crystal, symmetry, theory, remark, atomic volume [A^3/atom], lab value
KFe2S3, Cmcm, PBEsol, doubtful, 19, volume 22.51 Å³/atom (diffraction)
La4AsN3, Pm-3m, MACE-MPA-0 (machine-learned potential), -, 22, -
C38-type AlMnGe, -, PBEsol, -, 14, volume 15.15 Å³/atom (diffraction)
InMgBa2Si2, "Pmm2, orthorhombic", PBEsol, -, 30, -
NbC, P63/mmc, MACE-MPA-0 (machine-learned potential), -, 11, NbC (Fm-3m): volume 11.16 Å³/atom (diffraction)
Ir3CoTi4Sb4, "P-43m, cubic", PET-OMat-S (machine-learned potential), -, 19, -
GaAl2Li3O6, "C2/m, monoclinic", MACE-MPA-0 (machine-learned potential), -, 9, -
Ta2O5, "Cmmm, orthorhombic", r2SCAN+D3(BJ)-ATM, -, 14, Ta2O5 (Pmmm): volume 12.73 Å³/atom (diffraction)